Crystal	Space group	Case	experiment	Method	Volume [Å^3/atom]
orthorhombic W₂IrPt	Pmm2	(100) in-plane biaxial strain of -2.25%	-	r²SCAN	14.7
rhombohedral ordered InP₀.₅As₀.₅	R3m	(112̄0) in-plane biaxial strain of -2.4%	-	MACE-MPA-0 (machine-learned potential)	27.3
hexagonal ordered Hf₀.₅Zr₀.₅N	P6̄m2	(112̄0) in-plane biaxial strain of +1.5%	-	PBE	12.2
Na2TaNbO6	R3	-	-	PBE	13.3
MnFeCoNi	Pmm2	+0.8% uniaxial strain along [100]	-	MACE-MPA-0 (machine-learned potential)	11.5
cubic EuCaHfTiO₆	F4̄3m	-	-	MACE-MPA-0 (machine-learned potential)	13.0
Cu2NiIn	F-43m	at 10 GPa	-	PET-OMat-S (machine-learned potential)	12.9
trigonal ordered Mg₀.₂₅Cd₀.₇₅Te	P3m1	under uniaxial strain of +1% in the [112̄0] direction	-	LDA	33.1
half-Heusler HfNiSi	-	-	-	SevenNet-0 (machine-learned potential)	16.3
trigonal Al₃BN₄	P3m1	-	-	PBEsol	9.4
cubic SnBi	Fm3̄m	-	-	PBEsol	30.5
rhombohedral Mg₆ZnO₇	R3̄m	-	-	SevenNet-0 (machine-learned potential)	9.7
Cu2ZnSnO4	I-4	-	-	PBEsol	12.8
hexagonal ordered Si₀.₅Ge₀.₅	P6̄m2	(0001) in-plane biaxial strain of -0.8%	-	r²SCAN	21.0
trigonal Ti₃Ta₂Cu₅	P3m1	-	-	PBEsol	14.4
trigonal CaIn₂Si₂O₈	P3̄c1	-	-	PBE	15.3
orthorhombic AlCu	Cmmm	-	AlCu (C2/m): volume = 14.03 Å³/atom (diffraction)	PET-OMat-S (machine-learned potential)	13.8
tetragonal HfZrGeSiO₈	I4̄	-	-	PBEsol	10.0
tetragonal Ti₂Ru₃Al₃	P4̄m2	(100) in-plane biaxial strain of +1.6%	-	PET-OMat-S (machine-learned potential)	14.8
tetragonal CaTiO₃	P4mm	-	CaTiO3 (Pnma): volume = 11.17 Å³/atom (diffraction)	PBE	12.8
tetragonal Ba₂BiNbO₆	P4/mmm	-	-	PBE	16.4
rhombohedral ordered Ge₀.₇₅Sn₀.₂₅	R3m	under uniaxial strain of +1.5% in the [112̄0] direction	-	GFN1-xTB (tight binding)	26.3
monoclinic Zn₂HfSnN₄	Pc	under uniaxial strain of +1.5% in the [010] direction	-	PET-MAD-S 1.6 (machine-learned potential)	13.5
zinc-blende GaP	F-43m	-	volume = 20.24 Å³/atom (diffraction)	PBE	20.8